Calculated properties

DFT-r2SCAN run on Zn₅Ga₉Ge₅BN₂₀ (I4̄) finished: ρ_calc = 6.07 g/cm³, signed distance to the hull of all other phases (positive above) = 55 meV atom⁻¹, energy of cohesion = 4.33 eV/atom
DFT-r2SCAN run on MoN2 (P-6m2) finished: bulk modulus B = 349 GPa [expt.: MoN2 (3-layer polytype, R3m): bulk modulus = 77 GPa (powder, 300 K, synchrotron XRD in diamond-anvil cell)]